DFT-r2SCAN run on CaRhTeO6 in P312, #149 finished: bulk modulus = 112 GPa
DFT-r2SCAN run on LaGeAsO6 in P312, #149 finished: volume = 12.3 Å³ per atom
DFT-r2SCAN run on TlNbO4 in P2/c, #13, Cu_{i} finished: single-atom copper binding energy in the host = -1.68 eV, V(host + one Cu atom) − V(host) = 17.7 Å^3, change in total magnetic moment of the cell on adding one Cu atom = 1 Bohr magnetons
DFT-r2SCAN run on ThTiN2 in Pnma, (011) surface finished: surface energy = 1.84 J/m²
DFT-HSE06 run on BaCd2BeO4 in I-42m, #121 finished: formation energy from the elements = -1.79 eV atom⁻¹
DFT-r2SCAN run on Ti2IrBe in Fm-3m, #225 finished: formation energy from the elements = -0.51 eV atom⁻¹
DFT-PBEsol run on HfZn in Pm-3m, #221 finished: volume = 17.3 Å³ per atom
DFT-r2SCAN run on Dy15AsO24 in R3, #146, (11-20) surface plane finished: surface energy = 1.12 J/m²
DFT-r2SCAN run on Ta3Mo8N18 in Amm2, (010) surface finished: surface energy = 2.32 J/m²
DFT-HSE06 run on GdCuAuGe24Si32P5 in P1, #1 finished: calculated bandgap = 0.48 eV
DFT-r2SCAN run on CsTl3Zn2B4O10 in P-1, #2 finished: shear elastic modulus = 8 GPa, Young's modulus E = 22 GPa
TASK run on HfTa2Co2CuInSn2 in P3m1, #156 finished: calculated smallest vertical gap minus fundamental gap at the TASK level = 0.35 eV
r2SCAN+U run on TlV15F48 in P-1, #2 finished: shear elastic modulus = 34 GPa, Young's modulus E = 75 GPa
DFT-r2SCAN run on BaCo2(AsO4)2 in R-3, #148, V_{O}⁰ finished: vacancy-induced change in total magnetic moment = 0.00 Bohr magnetons
DFT-HSE06 run on B2O3 in I-43d, #220 finished: calculated bandgap = 7.50 eV; vs experiment: B2O3 (amorphous): optical gap 7.2 eV
DFT-r2SCAN run on Ti2RuCu2 in I4/mmm, #139, (001) surface plane finished: surface energy = 2.24 J/m²
DFT-r2SCAN run on Sr5Cu12ZrSi6Se24 in C2, #5, (010) surface plane (remark: may be polar) finished: surface energy = 0.19 J/m²
DFT-r2SCAN run on β′-MoO3, (100) surface plane (remark: perhaps lowered by a distortion) finished: surface energy = 0.50 J/m²
r2SCAN+rVV10 run on CdAs2O6 in P321, #150 finished: formation energy from the elements = -1.35 eV atom⁻¹
G0W0@r2SCAN (with r2SCAN's spin-orbit coupling added) run on In4Sn3O12 in P-1, #2 finished: calculated direct bandgap E_g,dir (G0W0 with SOC) = 3.10 eV, calculated difference between the direct and fundamental band gaps (G0W0+SOC) = 0.03 eV
DFT-PBEsol run on CoCu12 in Im-3, #204, (110) surface plane finished: work function = 4.30 eV
r2SCAN+rVV10 run on Sc4BiAs3 in Pm-3m, #221 finished: magnetic moment = 0.00 μ_B/atom
DFT-r2SCAN run on SiO2 in C2/c, #15 finished: volume = 11.3 Å³ per atom; vs experiment: SiO2 (P3221): volume 13.03 Å³/atom (diffraction)
DFT-r2SCAN run on Sc8Zr4Co2Ru3Al in Immm, #71 finished: magnetic moment = 0.00 μ_B/atom
DFT-r2SCAN run on Ca7Bi2S10 in P1, #1 finished: ρ = 3.61 g/cm^3, formation energy ΔE_cp relative to the most competing phases = 28 meV atom⁻¹, cohesive energy per atom = 4.46 eV atom⁻¹
r2SCAN+rVV10 run on Sn(SeO4)2 in P-3, #147 finished: shear elastic modulus = 27 GPa, Young's modulus E = 66 GPa
LAK run on KYO2 in R-3m finished: calculated lowest direct bandgap = 4.81 eV
DFT-r2SCAN run on Fe5Sn3 in P6_3/mcm, #193 finished: magnetic moment = 1.06 μ_B/atom
G0W0@r2SCAN run on Tl4In3AlS8 in Cc, #9, start: r²SCAN finished: minimum direct G0W0 band gap (r2SCAN starting point) = 3.00 eV, energy of the minimum direct gap above E_g in r²SCAN-based G₀W₀ = 0.00 eV
DFT-r2SCAN run on NiInO3 in R3, #146 finished: magnetic moment = 0.20 μ_B/atom
DFT-HSE06 run on rhombohedral Pb2ScNbO6 in R3, #146 finished: magnetic moment = 0.00 μ_B/atom
DFT-r2SCAN run on TlAgCd2Se2S2 in Fmm2, #42, (102) surface plane finished: surface energy = 0.38 J/m²